First-principles data

W₂MoN₃ in R3, rhombohedral (-0.8% isotropic strain within the (0001) plane) was studied in DFT-PBEsol, where its lattice constant a equals 4.982 Å, its lattice constant c equals 19.14 Å, its density equals 12.24 g/cm³, its mean distance to the nearest neighbour equals 1.984 Å, its shortest distance from W to its first shell of neighbours equals 1.978 Å and its longest distance from W to its first shell of neighbours equals 2.064 Å.
Within GFN1-xTB (tight binding), beta-tin Ge in I41/amd is found to have a density of states within about 0.2 eV of the Fermi level of 0.401 states/eV per atom, a mean Fermi velocity of 12.50 10⁵ m/s, a shear modulus (Hill average) of 29.49 GPa, a Young's modulus (Hill average) of 80.57 GPa and an energy relative to the P63/mmc structure of 454.8 meV/atom. When Ge (Fd-3m) is measured, the shear modulus is 52 GPa (300 K, sqrt(C44(C11-C12)/2) from single-crystal constants) and the Young's modulus is 129 GPa.
Within PET-MAD-S 1.6+D3(BJ) (machine-learned potential), AlBNP in P6̄m2, hexagonal is found to have a formation energy of -0.58 eV/atom.
Within SCAN, InGa3Al2P6 in P3m1 is found to have an electron effective mass of 0.40 m_e.
WMo in Cmme, orthorhombic (-0.8% isotropic strain within the (001) plane) was studied in DFT (LDA), where its density of states within about 0.2 eV of the Fermi level equals 0.552 states/eV per atom and its mean in-plane stress, positive in tension equals -4.365 GPa.
L12 AuAg₃ in Pm3̄m, cubic was studied in PET-OMat-S (machine-learned potential), where its energy relative to the R-3m structure equals -28.17 meV/atom.
Within PET-MAD-S 1.6 (machine-learned potential), CsRbCl2 in P4/mmm (+2% biaxial strain in the (001) plane, other dimensions held) is found to have an energy relative to the unstrained cell of 3.876 meV/atom and a mean in-plane stress, positive in tension of 0.897 GPa.
anhydrite (anhydrous calcium sulfate) (-4.5% (010) biaxial strain, out-of-plane dimension fixed) was studied in DFT-PBEsol, where its mean distance to the nearest neighbour equals 1.599 Å, its shortest distance from S to its first shell of neighbours equals 1.474 Å and its longest distance from S to its first shell of neighbours equals 1.476 Å.
Cd5Hg3S7Se in R3m was studied in DFT (LDA), where its formation energy equals -0.55 eV/atom.
A sheet of InSbS3 (on the lattice of BiSbS3) was studied in DFT-PBEsol, where its mean distance to the nearest neighbour equals 2.648 Å, its height between the outermost atoms equals 5.983 Å and its mean distance from the In site to its 6 nearest neighbours equals 2.691 Å.
Within DFT-PBEsol, Ba₃SrTa₂O₉ in P3̄m1, trigonal is found to have a density of 7.219 g/cm³, a mean distance to the nearest neighbour of 2.171 Å, a lattice constant a of 5.913 Å, a lattice constant c of 7.639 Å and a mean distance from the Ta site to its 6 nearest neighbours of 2.012 Å. When it is measured, a = 5.95, c = 7.47 Å (powder).
Mg3Zn2O5 in R-3m (+1.5% uniaxial strain along [0001]) was studied in rigid-ion Morse (force field), where its energy relative to the unstrained cell equals 1.780 meV/atom and its uniaxial stress, positive in tension equals 4.154 GPa.
Within DFT-PBEsol, NiFe in Pm3̄m, cubic is found to have a volume of 11.1 Å³/atom. When NiFe (P4/mmm) is measured, the volume is 11.49 Å³/atom (diffraction).
NaMgF3 in Pnma was studied in DFT (r2SCAN) (remark: without LO-TO splitting), where its highest zone-center phonon equals 500 cm-1.
Within DFT-PBE, MgZn₅O₆ in P4̄m2, tetragonal is found to have an electron effective mass of 0.17 m_e.
Within DFT (r2SCAN), a two-dimensional crystal of ReNbS₂Te₂ (+1.2% in-plane biaxial strain) (remark: doubtful) is found to have an ionization potential of 4.43 eV.
Within DFT-PBE, ScCu₄In₃O₈ in C2/m, monoclinic (-0.8% isotropic strain within the (001) plane) is found to have a lattice constant a of 11.73 Å, a lattice constant b of 3.291 Å, a lattice constant c of 11.60 Å, a density of 5.789 g/cm³, a mean distance to the nearest neighbour of 1.934 Å and a shortest distance from Sc to its first shell of neighbours of 2.139 Å.
Within SCAN, ZrTaS₃Te in P3m1, trigonal (remark: doubtful: it includes the strain energy of another functional's geometry) is found to have a formation energy of -1.10 eV/atom.
Within DFT-PBE, KGdIr2Se6 in P4/mmm is found to have a density of states within about 0.2 eV of the Fermi level of 0.789 states/eV per atom and a spin polarisation near the Fermi level of -3.01 %.
ZrTiGe2 in Pmn21 was studied in WC, where its density of states within about 0.2 eV of the Fermi level equals 0.299 states/eV per atom.
MoAsF in R3m, rhombohedral (+1.5% [11̄00] uniaxial strain) was studied in GW (G0W0@PBE), where its calculated band gap equals 1.49 eV.
NbW₃S₈ in Cmcm, orthorhombic was studied in DFT (LDA) (remark: doubtful: it includes the strain energy of another functional's geometry), where its formation energy equals -1.06 eV/atom.
Within MACE-MPA-0 (machine-learned potential), yttrium monoaluminate in R3̄c, rhombohedral (remark: without LO-TO splitting) is found to have a highest zone-center phonon of 748 cm-1.
LuPb₂TaO₆ in P4/mmm, tetragonal was studied in DFT (r2SCAN), where its formation energy equals -2.48 eV/atom.